TeZn by PET-OMAD-S (machine-learned potential) => volume 28 Å^3/atom; vs experiment: volume = 28.22 Å³/atom (diffraction)
ordered In0.5Ga0.5N (space group P-4m2, tetragonal) by GFN1-xTB (tight binding) => volume 15 Å^3/atom
Sr3Au2Mg2P4 (space group P-3m1) by r2SCAN meta-GGA => volume 23 Å^3/atom
PbGe9 (space group R3m) by MACE-MPA-0 (machine-learned potential) => volume 25 Å^3/atom
Ta4W (space group I4/m) by EAM (force field) => volume 18 Å^3/atom
CaGa2S2Te2 (space group C2, monoclinic) by HISS => volume 29 Å^3/atom
LaBr2 (space group R3m), +2.4% biaxial strain in the (0001) plane by vdW-DF-cx => volume 34 Å^3/atom; vs experiment: unstrained LaBr2 (P63/mmc): volume = 33.71 Å³/atom (diffraction)
AgPtAs (space group F-43m) by SCAN => volume 19 Å^3/atom
CaF2-type CoSi2, -3% uniaxial strain parallel to [111] by LAK => volume 13 Å^3/atom; vs experiment: unstrained CoSi2 (Fm-3m): volume = 12.87 Å³/atom (diffraction)
HInO2 (space group R3m, rhombohedral) by DFT (PBEsol) => volume 11 Å^3/atom; vs experiment: HInO2 (Pmn21): volume = 9.80 Å³/atom (diffraction)
Pd2Au2Zn (space group I4/mmm) by AM05 => volume 15 Å^3/atom
ordered Ba0.25Ca0.75Sn2 (space group R32, rhombohedral) by HISS => volume 33 Å^3/atom
NaAgGa2Te4 (space group I-4) by r2SCAN meta-GGA => volume 32 Å^3/atom
Hf2PtS8Zr (space group C2/m, monoclinic) by r2SCAN meta-GGA => volume 22 Å^3/atom
Mo2Nb (space group Cmcm, orthorhombic), under 6 GPa by TM => volume 16 Å^3/atom
AsBBaIr2 (space group I4mm, tetragonal) by r2SCAN+D3(BJ) => volume 19 Å^3/atom